Simulation summary

Experiment gives V2AlC (P63/mmc) a formation enthalpy of -188.3 kJ/mol (298 K, from measured equilibrium temperature). the RPA on formation and cohesion (on r2SCAN's orbitals) predicts that V2AlC MAX phase in P6_3/mmc, hexagonal has an E_f (RPA) of -0.54 eV per atom.